Calculated properties

* rhombohedral Al4C3, -3% biaxial strain parallel to (10-10): TASK theoretical minimum direct energy gap 2.471 eV
* gamma-TeO2, strained +1.5% in shear between [010] and [001]: HISS theoretical minimum direct energy gap 5.098 eV; vs experiment: unstrained TeO2 (alpha-TeO2 (paratellurite), P41212): smallest direct gap = 3.79 eV (powder, diffuse reflectance spectroscopy)
* Ga3AlAs2Sb2 in Pmm2, no. 25, -0.8% biaxial strain parallel to (100): TPSSh theoretical minimum direct energy gap 0.814 eV
* PbHg4Se4Te in I-4m2, no. 119: evGW0@r2SCAN theoretical minimum direct energy gap 0.321 eV
* Bi2S3 in R-3m: vdW-DF-cx theoretical minimum direct energy gap 0.836 eV; vs experiment: Bi2S3 (Pnma): smallest direct gap = 1.7 eV (electrodeposited film)
* RbLi2As in Fm-3m, no. 225: r2SCANh theoretical minimum direct energy gap 2.518 eV
* SrZnO2 in Cmcm, no. 63: HSE06 theoretical minimum direct energy gap 3.768 eV; vs experiment: SrZnO2 (Pnma): band gap = 3.95 eV (nanostructure, optical absorption edge)
* Cs6OS2 in P-3m1, no. 164: DD-PBE0 theoretical minimum direct energy gap 3.905 eV
* orthorhombic SnS in Pnma, no. 62, -2% [001] uniaxial strain: HSE06 theoretical minimum direct energy gap 1.698 eV; vs experiment: unstrained SnS (orthorhombic, Pnma): smallest direct gap = 1.3 eV (approximate)
* CsTlIn2Cl4 in P2/m, no. 10: GW (G₀W₀@HSE06) theoretical minimum direct energy gap 4.065 eV
* Rb2ZrClI3Br2 in Cm, no. 8, +1% [001] uniaxial strain: r2SCAN+D3(BJ) theoretical minimum direct energy gap 2.311 eV
* Ag2HgSiSe4 in I-42m, +2.25% shear strain between [110] and [001]: HSE06 theoretical minimum direct energy gap 0.996 eV, E_strain 0.860 meV/atom, shearing stress 0.459 GPa